First-principles data

When the (100) surface of tetragonal Sr₂TiSnO₆ [I4/m, tetragonal] (11.3 Å film) is calculated with DFT-PBE, the ionization potential (IP) is 6.19 eV.

We ran HSEsol on a (0001)-oriented film of magnesium metastannate (about 10 Å thick) and found that its calculated band gap is 4.49 eV.

We ran HSE06@PBE on a (110)-oriented film of magnesium telluride (about 12 Å thick) and found that its calculated minimum direct band gap is 1.241 eV.

When the (110) surface of silicon (7.7 Å film, hydrogen-capped) is calculated with HSE06@PBE, the ionization potential (IP) is 5.12 eV.

When the (110) surface of zinc-blende GaN [F-43m] (7.9 Å film) is calculated with MACE-MPA-0 (machine-learned potential), the surface energy per unit area is 1.55 J m⁻².

When a sheet of Sb2SeTe2 [R3m] (1 layer) is calculated with DFT-HSE06, the calculated band gap is 1.14 eV. Experimentally, bulk Sb2SeTe2 (R-3m) has a band gap of 0.34 eV (296 K, optical transmission).

We ran DFT-PBEsol on orthorhombic Li₂RuSb₂ [Cmcm, orthorhombic] and found that its DOS within ~0.4 eV of EF is 0.493 states/eV per atom.

When Mg substituting for Hf in AlB2-type hafnium diboride (25% Mg) is calculated with DFT-r2SCAN, the DOS within ~0.4 eV of EF is 0.136 states/eV per atom.

When the (11-20) surface of trigonal PbGeSi₄ [P3m1, trigonal] (6.1 Å film) is calculated with DFT-PBE, the mean nearest-neighbour distance is 2.411 Å, the distance between the top and bottom atomic planes of the slab is 5.188 Å and the closest atom–atom distance is 2.302 Å.

When a nanosheet of rhombohedral InGaSe₂ [R3m, rhombohedral] (2 layers) is calculated with HSE06@PBE, the calculated band gap is 1.69 eV.

When a neutral missing P atom (site 3 of 4) in triclinic Ga₃P₂As [P1, triclinic] (24-atom cell, from the pure elements) is calculated with DFT-r2SCAN (remark: doubtful: it includes the strain energy of another functional's geometry), the E_form is 3.59 eV.

We ran PBE+D3(BJ) on orthorhombic sulphur [Pbam, orthorhombic] and found that its average volume per atom is 20.3 Å³ per atom. In the lab, S (Fddd) shows a volume of 25.76 Å³/atom (298 K, diffraction).

We ran rev-vdW-DF2 on trigonal GeBi₂Sb₂Te₇ [P3m1, trigonal] and found that its unit-cell edge length a is 4.346 Å and its lattice constant c is 23.82 Å.

When the (10-10) surface of hexagonal MnNbC₂ [P6₃/mmc, hexagonal] (4.9 Å film) is calculated with DFT-PBEsol (remark: doubtful), the mean nearest-neighbour distance is 1.989 Å, the distance between the top and bottom atomic planes of the slab is 3.510 Å and the closest atom–atom distance is 1.938 Å.

We ran r²SCAN+D3(BJ)-ATM on the (100) surface of anhydrite (calcium sulphate) (10.5 Å film) and found that its surface energy per unit area is 0.45 J m⁻².

We ran PET-OMAD-S (machine-learned potential) on trigonal In₃P₂Sb [P3m1, trigonal] and found that its K0 is 54 GPa.

When a (001)-oriented film of InGaBi₂ (about 15 Å thick, with Sb for the outermost Bi) is calculated with DFT (LDA), the calculated band gap is 0.00 eV.

We ran DFT (LDA) on Cu substituting for Ni (16-fold site) in cubic ZrNi₅ [F-43m, cubic] (1 in 20) and found that its substitution energy E_sub is -0.27 eV.

When the (101) surface of tetragonal copper(II) oxide [P4₂/mmc, tetragonal] (10.3 Å film) is calculated with SevenNet-0 (machine-learned potential), the surface energy per unit area is 0.60 J m⁻².

We ran DFT-PBEsol on a neutral missing Ni atom in hexagonal FeNiP [P-62m, hexagonal] (27-atom cell) and found that its DOS within ~0.4 eV of EF is 0.652 states/eV per atom, its spin polarisation near the Fermi level is -47.89 %, its cell spin magnetic moment is 10.71 μB and its largest on-site spin moment is 1.429 μB.

We ran DFT (LDA) on As substituting for Te in TaTe2 [P63/mmc] (1 in 16) (remark: doubtful: the cells may differ in a second way, such as a distortion that only some of them made, so their differences needn't come from the stated change) and found that its DOS within ~0.4 eV of EF is 0.638 states/eV per atom.

We ran PET-OMat-S (machine-learned potential) on Ir2Co3 [Immm] and found that its average volume per atom is 12.5 Å³ per atom.

When the (110) surface of PtNiSi2 [P4mm] (4.6 Å film) is calculated with DFT (LDA), the DOS within ~0.2 eV of EF is 0.244 states/eV per atom.

We ran DFT (LDA) on the (0001) surface of A7 antimony (7.4 Å film) and found that its surface energy per unit area is 0.32 J m⁻².